Crystal & Symmetry & Case & measured & Theory & Remark & Result \\
\hline
In$_{2}$SeS & P$\bar{6}$m2 & neutral S self-interstitial, 32 atoms per supercell & - & HSE06 & - & calculated widest gap in the density of states around E$_{F}$ 1.360 eV; calculated gap between the highest occupied and lowest unoccupied levels 1.360 eV \\
Mn$_{3}$As$_{2}$(010) surface & C2/m & 3.5 Å thick & - & r²SCAN & doubtful: it includes the strain energy of another functional's geometry & E$_{surf}$ 0.81 J m⁻² \\
Hf$_{3}$SSe$_{5}$ & Cm & free-standing 2D crystal, 1L & - & r²SCAN+D3(BJ) & - & IP 5.96 eV \\
TlIn2P3 & P3m1 & - & - & PBEsol & - & unit-cell edge length a 4.188 angstrom; unit-cell edge length c 10.26 angstrom; density 5.617 g cm⁻³; mean nearest-neighbor separation 2.554 angstrom; minimum atomic pair distance r$_{min}$ 2.543 angstrom \\
m-HfO$_{2}$(010) surface & - & 5.2 Å thick & bulk HfO2 (monoclinic, P21/c): smallest direct gap 5.61 eV (powder, 300 K, diffuse reflectance) & PBE & - & calculated E$_{g}$ (direct) 1.840 eV \\
B2NSb & P3m1 & - & - & PET-OMAD-S (machine-learned potential) & - & maximum zone-centre vibrational frequency of the computational cell 967.5 1/cm \\
PtPd$_{3}$Ni$_{2}$Si$_{3}$(010) surface & Amm2 & 10.6 Å thick & - & r²SCAN & - & electronic density of states near the Fermi level (within about 0.2 eV) 0.297 states/eV per atom \\
SiS2 & - & (110) film, about 10 Å thick, with Te for the outermost S & - & PBE & - & mean nearest-neighbor separation 2.169 angstrom; thickness between the outermost atoms 10.58 angstrom; distance from a substituted site to the nearest host atom in the film 2.310 angstrom \\
Hf$_{3}$SeS$_{5}$ & P31m & - & - & LDA & - & electron effective mass m* 0.50 m_0 \\
Rb$_{2}$CaHfSe$_{4}$ & C2/m & - & - & PET-MAD-S 1.6 (machine-learned potential) & - & bulk modulus B 40 GPa \\
Al$_{3}$P$_{2}$As(100) surface & Pmn2$_{1}$ & 5.9 Å thick & - & HSE06@PBE & - & calculated E$_{g}$ (direct) 1.258 eV \\
SnSi$_{2}$Ge$_{3}$(010) surface & Imm2 & H-passivated thin film, t = 18.0 Å & - & LDA & - & electron affinity χ 3.84 eV \\
In$_{2}$GaSbAs$_{2}$ & P3m1 & Si replacing Ga (next to 3 As and 1 Sb), substitution level 1/6 & - & r²SCAN & - & unit-cell edge length a 4.336 angstrom; unit-cell edge length c 21.20 angstrom; mean distance between the dopant and its 4 nearest neighbours 2.524 angstrom; change in average atomic volume 0.245 % \\
TiN(110) surface & - & 10.4 Å thick & - & PBEsol & - & mean nearest-neighbor separation 2.043 angstrom; vertical distance between the film's topmost and bottommost nuclei 8.863 angstrom; minimum atomic pair distance r$_{min}$ 1.975 angstrom \\
BaSc$_{2}$B$_{2}$O$_{7}$ & R32 & - & - & r²SCAN & - & volume per atom 17.7 Å³ per atom \\
GaAl5Sb6 & Pm & neutral Sb vacancy (site 6 of 6), 24-atom cell, from the pure elements & - & PET-MAD-S 1.6 (machine-learned potential) & - & E$_{form}$ 3.84 eV \\
delta-GaSe & - & - & GaSe (phase not stated): electron mass 1.6 m_e (along c, indirect-gap conduction band minimum) & GLLB-SC & - & electron effective mass m* 0.14 m_0 \\
AlGaIn2O6 & R3 & - & - & PBE & - & calculated energy band gap 1.82 eV \\
Ga$_{2}$AlAs$_{3}$ & Imm2 & - & - & PBE & - & calculated widest gap in the density of states around E$_{F}$ 0.668 eV; calculated gap between the highest occupied and lowest unoccupied levels 0.668 eV \\
AlGaNP & P3m1 & - & - & PET-OMAD-S (machine-learned potential) & doubtful: the cell and its end members may not have kept one structure & mixing energy relative to Al$_{2}$NP and Ga$_{2}$NP in the P3m1 structure 56.83 meV per atom \\
C15 ZrCo$_{2}$ & Fd$\bar{3}$m & Fe replacing Co, substitution level 1/16 & - & r²SCAN & doubtful: the cells may be in different spin or electronic states, so their differences needn't come from the stated change & unit-cell edge length a 6.956 angstrom; mean distance between the dopant and its 6 nearest neighbours 2.445 angstrom; change in average atomic volume 5.256 % \\
zinc-blende GeC & - & - & - & RPBE & - & volume per atom 12.7 Å³ per atom \\
Ge$_{2}$Bi$_{2}$S$_{5}$ & Cm & - & - & PET-OMat-S (machine-learned potential) & - & volume per atom 25.9 Å³ per atom \\
Sb$_{2}$Se$_{2}$Te & R$\bar{3}$m & free-standing 2D crystal, 2L & - & WC & - & calculated E$_{g}$ (direct) 0.499 eV \\
NaLiCO$_{3}$ & C2/m & - & - & PBEsol & - & density 2.312 g cm⁻³; mean nearest-neighbor separation 1.584 angstrom; unit-cell edge length a 8.424 angstrom; unit-cell edge length b 5.446 angstrom; unit-cell edge length c 5.915 angstrom; lattice angle β of the conventional cell 107.8 deg \\
rhombohedral LaOF & R-3m & (0001) surface, 20.1 Å film & - & PBEsol & - & E$_{surf}$ 0.90 J m⁻² \\
HfZrTi2O8 & Cm & V substituting for Ti (site 1 of 2), 1 in 6 & - & r²SCAN & doubtful & maximum site-projected spin moment 0.758 μB \\
PbSn$_{2}$O$_{3}$ & P4/nmm & In replacing Sn (site 2 of 2), substitution level 1/8 & - & rev-vdW-DF2 & - & unit-cell edge length a 3.878 angstrom; unit-cell edge length c 14.82 angstrom; mean distance between the dopant and its 4 nearest neighbours 2.303 angstrom; change in average atomic volume -1.573 % \\
HgCdSTe & P3m1 & (11-20) surface, 4.4 Å film & - & PBEsol & - & electron affinity χ 3.58 eV \\
beta-Co(111) surface & - & 8.0 Å thick & - & PW91 & - & magnetization M 1.65 μB/atom \\
HfZr$_{2}$TiO$_{8}$ & I$\bar{4}$2m & - & - & MACE-MPA-0 (machine-learned potential) & - & volume per atom 11.4 Å³ per atom \\
TiGeSi & C2/c & (001) surface, 6.5 Å film & - & PBE & - & mean nearest-neighbor separation 2.585 angstrom; vertical distance between the film's topmost and bottommost nuclei 4.738 angstrom; minimum atomic pair distance r$_{min}$ 2.481 angstrom \\